According to PET-OMat-S (machine-learned potential), orthorhombic MnFe2PtCo8 intermetallic [No. 25] has a volume of 11.5 Å³ per atom.
According to PBE+U, wolframite-type MnMoO4 has a volume of 11.9 Å³ per atom. In the lab, MnMoO4 (C2/m) shows a volume of 14.23 Å³/atom (diffraction).